Co5NiGe3Si3 in Imm2 was studied in LDA (remark: doubtful: it includes the strain energy of another functional's geometry), where its formation energy from the elements equals -0.25 eV/atom. cubic Sr₂ZrPbO₆ in Fm-3m was studied in PBEsol, where its formation energy from the elements equals -2.55 eV/atom. rhombohedral LaGaO₃ (R3c before relaxation) was studied in PBE, where its formation energy from the elements equals -2.68 eV/atom. cubic Ni₂GaSn₃ in Fd-3m was studied in PBE, where its formation energy from the elements equals -0.03 eV/atom. monoclinic WMo₇Ir₅Pt₃ in Pm was studied in PBE (remark: doubtful: it includes the strain energy of another functional's geometry), where its formation energy from the elements equals -0.33 eV/atom. cubic NaSb in Fm-3m was studied in PBEsol, where its formation energy from the elements equals 0.27 eV/atom. In experiments on NaSb (P21/c), the formation enthalpy is -66.2 kJ/mol (at 298 K). orthorhombic TaWC₂ in Pmm2 was studied in AM05 (remark: doubtful: it includes the strain energy of another functional's geometry), where its formation energy from the elements equals -0.21 eV/atom. Within SevenNet-l3i5 (machine-learned potential), hexagonal YRu₃GaBi in P-6m2 is found to have a formation energy from the elements of -0.08 eV/atom. trigonal ordered Cd₀.₂₅Zn₀.₇₅Se in P3m1 was studied in PBE, where its formation energy from the elements equals -0.62 eV/atom. Within SevenNet-0+D3(BJ) (machine-learned potential), In4TeSeS2 in P3m1 is found to have a formation energy from the elements of -0.46 eV/atom. orthorhombic ordered Sr₀.₅Ca₀.₅ZrO₃ in Cmmm was studied in PBEsol (remark: doubtful: it includes the strain energy of another functional's geometry), where its formation energy from the elements equals -3.33 eV/atom. monoclinic Cd₆SSe₂Te₃ in C2/m was studied in rev-vdW-DF2 (remark: doubtful: it includes the strain energy of another functional's geometry), where its formation energy from the elements equals -0.37 eV/atom. orthorhombic Ta₂O₅ in Cmmm (P2/m before relaxation) was studied in RPBE, where its formation energy from the elements equals -2.66 eV/atom. In the lab, Ta2O5 (phase not stated) shows a formation enthalpy of -489 kcal/mol (298 K). orthorhombic HfWNbN₃ in Imm2 was studied in PBEsol, where its formation energy from the elements equals -1.09 eV/atom. Within r²SCAN, hexagonal MgCuO₂ in P-6m2 is found to have a formation energy from the elements of -1.75 eV/atom. tetragonal BaZrAu₄Al₄ in P4mm was studied in MACE-MPA-0 (machine-learned potential), where its formation energy from the elements equals -0.51 eV/atom. Within AM05, a sheet of NbS2 is found to have a formation energy from the elements of -1.11 eV/atom. Within r2SCAN+rVV10, orthorhombic ordered InP₀.₇₅As₀.₂₅ in Amm2 is found to have a formation energy from the elements of -0.35 eV/atom. hexagonal WBiI in P-6m2 was studied in LDA, where its formation energy from the elements equals 0.49 eV/atom. GePb3C3Sn in Pm was studied in PBE (remark: doubtful: it includes the strain energy of another functional's geometry), where its formation energy from the elements equals 1.14 eV/atom. Within PET-OMat-S (machine-learned potential), trigonal SnSi₅ in P3m1 is found to have a formation energy from the elements of 0.11 eV/atom. Within PBE, monoclinic Y₃Al₄N₇ in C2/m (remark: doubtful: it includes the strain energy of another functional's geometry) is found to have a formation energy from the elements of -1.29 eV/atom. Within PET-OMat-S (machine-learned potential), trigonal VMoN₂ in P3m1 is found to have a formation energy from the elements of -0.83 eV/atom. Sb3N5 in Cmcm was studied in revPBE (remark: doubtful: it includes the strain energy of another functional's geometry), where its formation energy from the elements equals 0.83 eV/atom.